cubic strontium zirconate (space group Pm-3m, #221) by RPBE -> atomic volume 14.8 Å^3/atom [measured: SrZrO3 (Pnma): volume = 13.79 Å³/atom (diffraction)]
Pt3S4Se2 (space group P-3m1) by LDA (remark: doubtful: it includes the strain energy of another functional's geometry) -> heat of formation -0.43 eV/atom
RbKCa2F6 (space group Fm-3m, #225), +2% [001] uniaxial strain by r2SCAN+D4 -> effective mass of electrons 0.54 m0
HfSnS2Se2 (space group P2/m, #10), ε_biax = +1% in the (100) plane by PBE+D3(BJ) -> D(EF) 0.140 states/eV per atom, strain energy Es 1.851 meV/atom, average of the two in-plane principal stresses (tension taken as positive) 1.203 GPa
ZrW2Mo (space group P2/m), at 20 GPa by SCAN -> calculated energy band gap 0.00 eV
InAlP2 (space group P3m1, #156), +3% strain along the [1-100] axis, no transverse cell relaxation by PBEsol -> calculated minimum direct band gap 1.071 eV [measured: In0.5Al0.5P (zincblende random alloy, F-43m): smallest direct gap = 2.6 eV (film, low-temperature optical absorption)]
CdZnSe2 (space group P-4m2) by PBE (remark: without LO-TO splitting) -> highest-frequency Γ mode without LO–TO splitting 185 cm^-1
LuGaYN3 (space group Imm2, #44) by PET-OMAD-S (machine-learned potential) (remark: without LO-TO splitting) -> highest-frequency Γ mode without LO–TO splitting 560 cm^-1
Sc4InB2N7 (space group Cm, #8), ε_biax = +1% in the (001) plane by PBE -> harmonic average of the effective mass of holes over crystal directions 0.633 m0, strain energy Es 1.569 meV/atom, average of the two in-plane principal stresses (tension taken as positive) 2.231 GPa
MgCdHfGeO6 (space group R3, #146) by PBEsol -> heat of formation -2.40 eV/atom
MgZn2O3 (space group P3m1, #156) by LDA+U -> effective mass of electrons 0.23 m0
2H-copper aluminum oxide (space group P6_3/mmc, #194) by PBEsol+D3 -> atomic volume 9.8 Å^3/atom [measured: volume = 9.99 Å³/atom (diffraction)]